- VBr₃, 2D slab, +1% biaxial strain in its plane: GGA-PBEsol net moment 0.50 μB/atom
- TiZrBi₂Br₂, 2D slab: GGA-PBEsol net moment 0.07 μB/atom
- Ca₂FeTaO₆ (#123): HSE03 net moment 0.50 μB/atom
- VZnAl4 (P6322): GGA-PBE net moment 0.28 μB/atom
- Mn₃PtNi₂Sb₃ (#156), -1% biaxial strain in the (0001) plane: AM05 net moment 1.33 μB/atom
- MnAu (#221), on the lattice of MnZn: SCAN net moment 0.00 μB/atom
- CuSn3O4 (Fmm2): r²SCAN+D3(BJ) net moment 0.00 μB/atom
- MnFe₂Pt₂Ni₇ (#47): WC net moment 1.20 μB/atom
- CoPdNi₂ (#12): GGA-PBEsol net moment 0.85 μB/atom
- V₂WTiO₈ (#6), on the lattice of Nb2WTiO8: LDA net moment 0.29 μB/atom
- MnTiO₃-II, at 2.5 GPa: r²SCAN net moment 1.00 μB/atom
- Ni₂₀B₆Sn₃ (#225), -1.5% uniaxial strain along [111]: r²SCAN (remark: doubtful) net moment 0.03 μB/atom
- Sr₂RuNbO₆ (#123), -1% uniaxial strain along [110]: PW91 net moment 0.12 μB/atom
- Ag₂Mn₂Ge₂O₇ (#40): PBE+U net moment 0.00 μB/atom
- Sb₂TiAlO₆ (#25): GGA-PBE net moment 0.06 μB/atom
- IrFeCoSi (#216): revPBE net moment 1.16 μB/atom
- CsNiI₃ (#194): LDA net moment 0.00 μB/atom
- Sc₄Ni₃O₆F₆ (#217): PBE+U net moment 0.10 μB/atom
- Ba₂LaFe₃O₉ (#164), at 10 GPa: GGA-PBE net moment 0.65 μB/atom
- Zn₆MnO₈ (#225): PBE+U net moment 0.20 μB/atom
- L21 ZnCo₂Ge, on the lattice of FeCo2Ge: GGA-PBE net moment 0.09 μB/atom
- K2FeNiF6 (Pbam): r²SCAN net moment 0.00 μB/atom
- Ni2ReSn (Fm-3m): r²SCAN net moment 0.49 μB/atom
- Fe₄CoNi₃ (#139), +1.5% uniaxial strain along [001]: GGA-PBEsol net moment 1.63 μB/atom
- CaMnN2 (P63/mmc): GGA-PBE net moment 0.74 μB/atom
- Mn₃CoCu₂Al₆ (#123), at 5 GPa: GGA-PBEsol net moment 0.47 μB/atom
- CrAl3O6 (R3): SCAN net moment 0.30 μB/atom
- MnFe₂O₄ (#227): WC net moment 1.00 μB/atom; vs experimental value: saturation moment per atom 0.714 μB (spinel, 0 K)
- HfMnGe (#189), +1.5% uniaxial strain along [0001]: WC (remark: doubtful: the result may owe much to the strain of another method's geometry) net moment 0.55 μB/atom
- MnFe₂Ni₉ (#123), +3% biaxial strain in the (110) plane, other dimensions held: GGA-PBEsol net moment 1.22 μB/atom
- Cs₂RbCrF₇ (#65): r²SCAN net moment 0.18 μB/atom
- FeCoPtNi (#47): WC net moment 1.38 μB/atom; vs experimental value: FeCoPtNi (alloy, Fm-3m): saturation moment per atom 1.452 μB (50 K, isothermal magnetization)